Calculated properties

r²SCAN gives breithauptite (NiSb) [P63/mmc] a volume per atom of 17.1 A^3/atom. Experimentally, NiSb (P63/mmc) has a volume of 17.28 Å³/atom (diffraction). r2SCAN+rVV10 gives Mo2SiSe2S4 [P-3m1] a volume per atom of 18.9 A^3/atom. PBE0 predicts that trigonal Ac1 Nb1 O6 Zr1 [P312] has a volume per atom of 15.0 A^3/atom. r²SCAN predicts that Ba7Bi6InO21 [R-3] has a volume per atom of 16.2 A^3/atom. r2SCAN+U gives tetragonal Cu4 Ge1 O4 [I4_1/a] a volume per atom of 13.9 A^3/atom. HSE06 predicts that orthorhombic B1 Ru2 [Pnnm] has a volume per atom of 11.6 A^3/atom. r²SCAN predicts that monoclinic B16 Ca1 Cr1 Dy3 Mn3 [Pm] has a volume per atom of 9.7 A^3/atom. r²SCAN gives rhombohedral Ca1 Dy14 S24 Sn1 [R3] a volume per atom of 25.0 A^3/atom. r²SCAN predicts that tetragonal Ca1 Cu2 Ga8 [I4/mmm] has a volume per atom of 17.5 A^3/atom. r²SCAN predicts that CoZn2Al6 [I4/mmm] has a volume per atom of 16.4 A^3/atom. r2SCAN+rVV10 gives rhombohedral Cs2 Pd3 Pt1 Se6 [R-3m] a volume per atom of 27.6 A^3/atom. r2SCAN+rVV10 gives orthorhombic Ga2 In1 N3 [Imm2] a volume per atom of 12.6 A^3/atom. r²SCAN gives orthorhombic Al1 Co1 Sc1 Si1 [Cmc2_1] a volume per atom of 14.6 A^3/atom. r²SCAN gives rhombohedral Cu1 Ir4 [R-3m] a volume per atom of 13.8 A^3/atom. r²SCAN predicts that MoAlB MAB phase has a volume per atom of 11.6 A^3/atom. When MoAlB (Cmcm) is measured, the volume is 11.61 Å³/atom (diffraction). r²SCAN predicts that rhombohedral Ta9 W1 [R-3m] has a volume per atom of 17.8 A^3/atom. PBE0 predicts that orthorhombic zinc metasilicate [Pnma] has a volume per atom of 8.2 A^3/atom. Experimentally, ZnSiO3 (C2/c) has a volume of 11.05 Å³/atom (diffraction). r²SCAN predicts that orthorhombic B4 Co1 Li1 [Cmmm] has a volume per atom of 8.1 A^3/atom. r²SCAN predicts that rhombohedral Ga1 Lu1 Mg1 O4 [R3m] has a volume per atom of 11.9 A^3/atom. r²SCAN gives CdZnGa2 [P42/mnm] a volume per atom of 20.3 A^3/atom. r²SCAN predicts that monoclinic C2 Mo1 Sc1 [Cm] (no spin) has a volume per atom of 11.1 A^3/atom. r²SCAN gives Zr4TiSi3 [I4/mcm] a volume per atom of 18.6 A^3/atom. r2SCAN+U predicts that trigonal Cr4 O5 S1 [P321] has a volume per atom of 10.7 A^3/atom. r²SCAN predicts that W5Al3 [P4/mmm] has a volume per atom of 15.4 A^3/atom.